Experimentally, LaBa2SbO6 (R-3) has a static permittivity of 15.8 (polycrystal, resonant modes of a filled microwave cavity). Calculations on LaBa2SbO6 in R-3 with GGA-PBEsol yield a static dielectric constant of 24. Calculations on Bi2LaIn2Ag in P-3m1 with TASK yield a calculated bandgap energy of 0.0 eV. Calculations on In2Au5 in Cccm with WC (remark: doubtful: it includes the strain energy of another functional's geometry) yield a formation energy from the elements of -0.1 eV per atom. With GGA-PBEsol, we obtain for Pb7Se5Te2 in R3m a calculated bandgap energy of 0.4 eV. Calculations on YSe2 in Immm with HSE yield a calculated minimum direct energy gap of 1.608 eV. Calculations on Co4Sb4SeS3 in R3 with GGA-PBEsol yield a calculated bandgap energy of 0.5 eV. With HSE, we obtain for ScTe2 in Immm a mean density of states in a window of roughly ±0.2 eV centred on E_F of 0.229 states/eV per atom. With r²SCAN, we obtain for AlIn4N4As in R3m a calculated bandgap energy of 0.0 eV. With OFR2, we obtain for VMo3Se4Te4 in Pm (remark: doubtful: it includes the strain energy of another functional's geometry) a formation energy from the elements of -0.5 eV per atom. Calculations on TiZrN2 in C2 (-4.5% biaxial strain in the (010) plane) with GGA-PBEsol yield a mean density of states in a window of roughly ±0.4 eV centred on E_F of 0.357 states/eV per atom, a total energy per atom referenced to zero strain of 81.56 meV per atom and a direction-averaged in-plane stress σ_ip (positive for tension) of -29.42 GPa. Calculations on cubic calcium zirconate in Pm-3m with DD-RSH-CAM yield a calculated bandgap energy of 6.3 eV. Calculations on LiBrF6 in R-3m with AM05 yield a V/N of 17 Å³/atom.